Calculations on Ti$_5$Pt$_4$Au in P4/mmm, No. 123 with HSE12s yield a V/N of 15.4 Å3/atom.
With DFT-PBEsol, we obtain for Cs$_3$Hg$_3$P$_2$ in R-3m, No. 166 a V/N of 31.6 Å3/atom.
With RS-DDH, we obtain for Sn2TiPbO6 in P4mm a calculated VBM–CBM gap of 1.62 eV.
With DFT (r2SCAN), we obtain for Ir$_5$Ni$_3$ in I-4m2, No. 119 ((001) plane strained biaxially by -2.4%) a V/N of 12.7 Å3/atom.
Calculations on Ir$_3$CuAl$_4$ in P4/mmm, No. 123 with DFT (r2SCAN) yield an average DOS within approximately ±0.4 eV of the Fermi level of 0.197 states/eV per atom.
When PtS2 (P-3m1) is measured, the band gap is 0.7 eV (powder, quoted from Hulliger). Calculations on PtS$_2$ in P2$_1$/c, No. 14 with DD-RSH-CAM yield a calculated VBM–CBM gap of 2.44 eV.
Calculations on Pb$_3$MgSe$_4$ in I4/mmm, No. 139 with DFT (r2SCAN) yield an E$_f$ of -0.81 eV per atom.
With OFR2, we obtain for Au2ZnGa3 in Pn-3m (remark: doubtful) an average DOS within approximately ±0.4 eV of the Fermi level of 0.348 states/eV per atom.
With rev-vdW-DF2, we obtain for PtS$_2$Cl$_6$ in P-1, No. 2 (P = 2 GPa) a V/N of 22.5 Å3/atom.
Calculations on Al$_2$Ti$_2$O$_7$ in C2/c, No. 15 with rigid-ion Morse (force field) yield a G$_{VRH}$ of 50.61 GPa, a Hill Young's modulus E$_H$ of 131.2 GPa, a Poisson's ratio (Hill) of 0.296, a longitudinal sound speed in the polycrystalline material of 7.296 km s⁻¹, a polycrystalline transverse sound velocity of 3.927 km s⁻¹ and a Debye temperature (elastic) of 569.5 K.
In experiments on SiO2 (P42/mnm) at ambient pressure, the optical gap is 8.75 eV (single crystal, 290 K, optical absorption threshold). Calculations on SiO2 in Ama2 (at 16 GPa) with r²SCAN0 yield a calculated minimum vertical band gap of 9.691 eV.
Calculations on Ti$_6$CoPt in I4/mmm, No. 139 ((001) plane strained biaxially by +1%) with MS-PBEl yield a calculated VBM–CBM gap of 0.00 eV.
Calculations on Ga5Al3As8 in R3m (+1% uniaxial strain along [11-20]) with DFT-PBEsol yield a V/N of 22.9 Å3/atom.
With r²SCAN+rVV10, we obtain for Cd$_2$Mg$_6$S$_5$Te$_3$ in P3m1, No. 156 a calculated VBM–CBM gap of 0.95 eV.
Calculations on Cu2AlBSe4 in I-4 with DFT (r2SCAN) yield a min. optical phonon freq. at Γ (imag. as negative) of 67.04 1/cm.
With r²SCANh, we obtain for C$_3$H$_9$ClSi in P2$_1$/m, No. 11 a calculated minimum vertical band gap of 7.127 eV.